With r²SCAN, we obtain for NbGaF6 [P312] (+1.6% biaxial strain parallel to (0001)) (remark: doubtful: it relaxed to a cell whose proportions differ from the given one's by over 8%) an E_strain of 0.219 meV atom⁻¹ and an average in-plane stress (tensile positive) of 0.112 GPa.

With HSE06, we obtain for C15 TaV2 (uniaxial strain ε = -1% along [110]) an electronic DOS in a window of about ±0.2 eV centered on the Fermi energy of 1.192 states/eV per atom and a longitudinal stress in uniaxial tension (+) or compression (−) of -0.018 GPa.

With PBEsol, we obtain for Sr2PbO4 [P2_1/m] a wavenumber of the lowest-lying optical phonon at the Brillouin zone centre (negative if imaginary) of -105.2 cm-1, an ε∞ (isotropic average) of 3.899 and a directionally averaged long-wavelength refractive index of 1.974.

Calculations on Sb4Se4BrCl3 [P3m1] (under uniaxial strain of -3.6% in the [1-100] direction, other dimensions fixed) with rVV10 (remark: without LO-TO splitting) yield an ω_max(Γ) of 216 cm-1.

Calculations on Y2ZrP3 [I4/mmm] with WC (remark: doubtful: it includes the strain energy of another functional's geometry) yield a formation energy of -1.58 eV/atom.

With HSE06, we obtain for L12 Fe3Pt [Pm-3m] (+1.2% biaxial strain in the (110) plane) (remark: without LO-TO splitting) an ω_max(Γ) of 283 cm-1.

With WC, we obtain for La2CF2 [P-3m1] (remark: doubtful: it includes the strain energy of another functional's geometry) a formation energy of -2.38 eV/atom.

Calculations on ordered Sn0.9Si0.1 [I-4] with HSE06 yield an electronic DOS in a window of about ±0.4 eV centered on the Fermi energy of 0.028 states/eV per atom and a Γ-point frequency of the computational cell's topmost phonon branch of 324.3 cm-1.

With PBEsol, we obtain for Al5P4As [I-4] (at 0.5 GPa) (remark: without LO-TO splitting) an ω_max(Γ) of 434 cm-1.

With PBEsol, we obtain for Na2Al2SSe3 [C2] a wavenumber of the lowest-lying optical phonon at the Brillouin zone centre (negative if imaginary) of 62.11 cm-1, an ε∞ (isotropic average) of 4.702 and a directionally averaged long-wavelength refractive index of 2.168.

Calculations on Ta5V [Cmmm] (+2.25% biaxial strain parallel to (010)) with SevenNet-l3i5 (machine-learned potential) (remark: without LO-TO splitting) yield an ω_max(Γ) of 217 cm-1.

Calculations on TiSiO4 [I41/a] with DD-r2SCANH yield a calculated electronic band gap of 4.63 eV.

With WC, we obtain for NaCl-type BaTe (-0.75% biaxial strain parallel to (001)) a V/N of 41.5 Å³/atom. In experiments on unstrained BaTe (Fm-3m), the volume is 42.62 Å³/atom (diffraction).

Calculations on KNaPb2Br6 [R3] (+0.8% uniaxial strain along [1-100]) with PET-OMat-S+D3(BJ) (machine-learned potential) yield an E_strain of 0.092 meV atom⁻¹ and a longitudinal stress in uniaxial tension (+) or compression (−) of 0.102 GPa.

Calculations on In2Ga5P3As4 [R3m] with r²SCAN yield a formation energy of -0.43 eV/atom.

Calculations on SrMg2Bi2 [P-3m1] with PBEsol+D3(BJ) yield a calculated electronic band gap of 0.40 eV.